Calculations on Sr2Y2CuAgSe6 (Amm2, no. 38) with DFT-r2SCAN yield a calculated band-gap energy of 1.53 eV.
With DD-RSH-CAM+SOC, we obtain for InAl3As4 (Amm2, no. 38) a calculated band-gap energy of 1.84 eV.
With sX-LDA, we obtain for Cs2NiF5 (P4/mmm) (-3.6% uniaxial strain along [001]) a calculated band-gap energy of 3.38 eV.
When CdIn2Se4 (phase not stated) is measured, the band gap is 1.55 eV (298 K). Calculations on cadmium indium selenide (I422, no. 97) with HSE12s yield a calculated band-gap energy of 0.00 eV.
As measured, CuBS2 (I-42d) has an optical gap of 3.61 eV (at an unstated temperature, by diffuse reflectance, on a powder). With DFT-PBEsol, we obtain for chalcopyrite CuBS2 (+1.5% uniaxial strain parallel to [001]) a calculated band-gap energy of 1.75 eV.
Calculations on BeCdZn2S4 (R3m, no. 160) (+1.5% isotropic strain within the (0001) plane) with DSH yield a calculated band-gap energy of 3.47 eV.
With mBEEF, we obtain for PrGaSe2 (Pm) a calculated band-gap energy of 0.00 eV.
Calculations on HfPt2Ga (P6_3/mmc, no. 194) ((11-20) in-plane biaxial strain of +1.5%, no out-of-plane cell relaxation) with DFT (LDA) yield a calculated band-gap energy of 0.00 eV.